According to PBEsol, SrGa₂ (P6/mmm) (uniaxial strain ∥ [11̄00]: -4.5%) has a density of states within about 0.2 eV of the Fermi level of 0.426 states/eV per atom, a mean Fermi velocity of 5.806 10⁵ m/s and a uniaxial stress, positive in tension of -5.551 GPa.
When unstrained FeAl (Pm-3m) is measured, the ordered moment is 0 μB (for Fe). At the RPBE level, B2 FeAl (ε = +2% along [001], all other strain components zero) shows a density of states within about 0.2 eV of the Fermi level of 1.187 states/eV per atom, a mean Fermi velocity of 2.817 10⁵ m/s, a spin polarisation near the Fermi level of -79.03 %, a largest spin moment on one atom of 0.787 μB, an energy relative to the unstrained cell of 3.431 meV/atom and a uniaxial stress, positive in tension of 4.249 GPa.
At the r2SCAN level, TiNbSiGe (Pmm2) (biaxial ε∥ = -2%, (001) plane) shows a density of states within about 0.2 eV of the Fermi level of 0.471 states/eV per atom, an energy relative to the unstrained cell of 15.43 meV/atom and a mean in-plane stress, positive in tension of -7.967 GPa.
At the WC level, bcc In shows a density of states within about 0.2 eV of the Fermi level of 0.462 states/eV per atom and a mean Fermi velocity of 15.06 10⁵ m/s.
According to PBE, B2 MgAg (at p = 12 GPa) has a density of states within about 0.2 eV of the Fermi level of 0.269 states/eV per atom and a mean Fermi velocity of 13.05 10⁵ m/s.
At the PBE level, WC (F-43m) shows a density of states within about 0.2 eV of the Fermi level of 0.515 states/eV per atom and a mean Fermi velocity of 4.469 10⁵ m/s.
According to rSCAN, CsCl-type ZrRu has a density of states within about 0.2 eV of the Fermi level of 0.277 states/eV per atom and a mean Fermi velocity of 7.141 10⁵ m/s.
According to PBEsol, Pt₃NiGe₂Si₂ (Pm) (biaxial ε∥ = +3%, (100) plane) has a density of states within about 0.2 eV of the Fermi level of 0.368 states/eV per atom, an energy relative to the unstrained cell of 15.93 meV/atom and a mean in-plane stress, positive in tension of 5.153 GPa.